Computed values

PET-MAD-S 1.6 (machine-learned potential) predicts that stannite Cu$_{2}$CdSnSe$_{4}$ (I-42m, no. 121) ((001) biaxial strain, ε = +0.5%) has a volume of 24.7 Å³ per atom. In the lab, unstrained Cu2CdSnSe4 (I-42m) shows a volume of 24.26 Å³/atom (diffraction).
r2SCAN gives InGaSeTe (Ima2) (+1.5% biaxial strain in the (001) plane) (remark: doubtful: so small a gap may close between the k-points) a computed band gap of 0.07 eV.
PBEsol gives C49 TiSi$_{2}$ (remark: doubtful: the average over energy may be far from the value at the Fermi level itself, and can even change the other way) a density of states within about 0.2 eV of the Fermi level of 0.264 states/eV per atom.
PBEsol+D3 predicts that beta-GaS (P63/mmc) has a computed band gap of 1.33 eV. Measurements on it find a band gap of 2.5 eV.